Compound & Symmetry & Case & Method & Remark & Result & experimental value \\
\hline
rock-salt CeAs & - & - & DFT-r2SCAN & - & shear modulus 46 GPa; Young's modulus 110 GPa & - \\
Cu1 Pt1 Te4 & No. 10 & - & r2SCAN+rVV10 & - & magnetic moment 0.00 μB/atom & - \\
Cs1 O8 V3 & No. 11 & - & r2SCAN+rVV10 & - & volume 14.2 Å³/atom & - \\
B6 O18 Sc1 Sr6 Y1 & No. 148 & - & DFT-r2SCAN & - & lattice thermal conductivity in its best direction at 300 K by the Boltzmann equation in r2SCAN 1.83 W/(m K) & - \\
BaDyCuTe3 & Cmcm & (130) surface & r2SCAN+rVV10 & - & surface energy 0.49 J/m2 & - \\
InAsSe & Pnma & - & HSE06 with spin-orbit coupling where it matters, over all directions & - & electron effective mass 0.20 m_e & - \\
La2 O4 Zn1 & No. 62 & - & Boltzmann equation in the hybrid HSE06 & - & share of the lattice thermal conductivity that is tunnelling between modes at 300 K by the Boltzmann equation in HSE06 12.00 %; ratio of the best direction's lattice thermal conductivity to the worst's at 300 K by the Boltzmann equation in HSE06 1.65; lattice thermal conductivity in its worst direction at 300 K by the Boltzmann equation in HSE06 2.62 W/(m K); mean width of the phonons, as a share of their frequency, at 300 K by the Boltzmann equation in HSE06 3.80 %; mean lattice thermal conductivity at 300 K by the Boltzmann equation in HSE06 3.51 W/(m K); mean lattice thermal conductivity in HSE06 at 300 K in grains of 20 nm 1.54 W/(m K) & - \\
Sc2SeS2 & Immm & - & DFT-HSE06 & - & theoretical least direct gap 2.57 eV & - \\
S1 Tb1 & No. 221 & - & DFT-PBEsol & - & density 8.34 g/cm³; states at Fermi level 0.87 per eV per atom & S1 Tb1 (NaCl type, Fm-3m): density = 7.56 g/cm³ \\
Ti1 W1 & No. 221 & - & DFT-r2SCAN & - & magnetic moment 0.00 μB/atom & - \\
Fe5 Ni7 & No. 123 & - & DFT-r2SCAN & - & largest atomic moment 2.96 μB; magnetisation 1.67 T; size of the spin polarisation at Fermi level 65 %; lead of parallel spins over the best other order 11 meV per magnetic atom & - \\
Pb3GeS4 & I4/mmm & - & DFT-HSE06 & - & theoretical least direct gap 0.50 eV & - \\
Sr3AlO4F & I4/mcm & - & AMSET without the carriers' screening of phonons (r2SCAN's bands fitted to HSE06's, with spin-orbit coupling) & - & mobility of electrons at 600 K by AMSET 9 cm²/(V s); peak power factor with electrons at 600 K by AMSET 1.2 μW/(cm K²); Seebeck coefficient with 10¹⁹ electrons per cm³ at 600 K by AMSET -252 μV/K; peak figure of merit with electrons at 600 K for an assumed lattice 0.06; mobility of electrons at 600 K by AMSET along the second-best axis 8 cm²/(V s); rate at which polar phonons scatter electrons in the pure crystal at 600 K 477.7 per ps & - \\
Mg2 Rh1 Si1 & No. 194 & - & DFT-r2SCAN & - & depth of absorption at 30.4 nm by TDDFT 32.1 nm; depth of absorption at 58.4 nm by TDDFT 25.6 nm; reflectance at 30.4 nm by TDDFT 0.28 %; reflectance at 58.4 nm by TDDFT 4.12 % & - \\
pyrite-type PtBi2 (210) surface & No. 205 & - & DFT-r2SCAN & - & work function 4.35 eV & - \\
O4 Pb1 Tl2 & No. 227 & gap: HSE06, wavelength: 193, period: 100, width: 30, height: 150 & an index that was given by hand & with an index that was given by hand & wire-grid extinction ratio at 193 nm 30.6 dB; wire-grid transmittance at 193 nm 26 %; film's refractive index n at 193 nm 2.63; film's extinction coefficient k at 193 nm 1.90 & - \\
La3 Li1 O9 Ti2 & No. 14 & - & r2SCANh & - & magnetic moment 0.00 μB/atom & - \\
La1 Sr1 Te2 & No. 164 & - & r2SCAN+rVV10 & - & contrast of the reflectance between polarisations at 1064 nm 15 points & - \\
B1 Mo3 (011) surface & No. 63 & - & DFT-r2SCAN & - & work function 4.57 eV & - \\
Mn4C & Pm-3m & - & DFT-r2SCAN & - & density 6.02 g/cm³; energy above competing phases -29 meV/atom; cohesive energy 4.18 eV/atom; states at Fermi level 0.42 per eV per atom & - \\
Al3 N4 Y1 & No. 8 & - & Meep, on r2SCAN with the gap of HSE06 & - & efficiency of a flat lens's zone at 365 nm 75.9 % & - \\
Ag1 S1 & No. 12 & - & r2SCAN+rVV10 & - & formation energy 0.05 eV/atom & - \\
wurtz-stannite Cu2CdSiS4 & - & - & r2SCAN+rVV10 & - & largest acousto-optic figure of merit for longitudinal sound 5.18 10⁻¹⁵ s³/kg; largest Brillouin figure n⁷p²/ρv 356 10⁻⁹ m² s/kg; change of the mean refractive index with pressure 2.47 10⁻³ per GPa; largest stress-optic coefficient 28.18 per TPa & - \\
MgHg2CdTe4 & I-42m & - & DFT-HSE06 & - & theoretical band gap 1.05 eV & - \\
Sr6Nb2O11 & P1 & (10-2) surface & r2SCAN+rVV10 & - & surface energy 1.19 J/m2 & - \\
Ti4PbC3 & P63/mmc & - & DFT-r2SCAN & - & shear modulus 122 GPa; Young's modulus 296 GPa & - \\
MnVO4 & Imma & - & r2SCAN+U & - & free path beyond which half of the heat is carried at 300 K by the Boltzmann equation in r2SCAN+U 28.8 nm; share of the heat-carrying phonons' scattering that is by four-phonon collisions at 300 K by the Boltzmann equation in r2SCAN+U 11.1 %; rise in the lattice thermal conductivity in r2SCAN+U at 300 K with one isotope of each element 0.08 % & - \\
Hg1 Ho2 & No. 62 & - & r2SCAN, for the best-conducting or the mean polarisation & above a zero of ε1 at 0.16 eV that is too damped to count & energy of the lowest plasmon for the best-conducting or the mean polarisation 13.20 eV & - \\
2H-BaNiO3 & No. 194 & - & AMSET without the carriers' screening of phonons (r2SCAN's bands fitted to HSE06's, with spin-orbit coupling) & - & share of polar phonons in the pure crystal's scattering of electrons at 600 K 99 %; ratio of the best axis's peak power factor with electrons at 600 K by AMSET to the worst axis's at that doping 3.4; peak power factor with electrons at 600 K by AMSET along the best axis 6.6 μW/(cm K²); conductivity with 10¹⁹ electrons per cm³ at 600 K by AMSET 1 S/cm; mobility with 10¹⁹ electrons per cm³ at 600 K by AMSET 1 cm²/(V s) & - \\
Fe1 Pd8 & No. 139 & - & DFT-r2SCAN & - & volume 14.7 Å³/atom & - \\
Cr1 Nb1 O4 & No. 12 & - & DFT-r2SCAN & - & bulk modulus 179 GPa & Cr1 Nb1 O4 (alloy, P42/mnm): bulk modulus = 180 GPa \\
B2 In1 Ir2 & No. 139 & - & DFT-r2SCAN & - & formation energy -0.24 eV/atom & - \\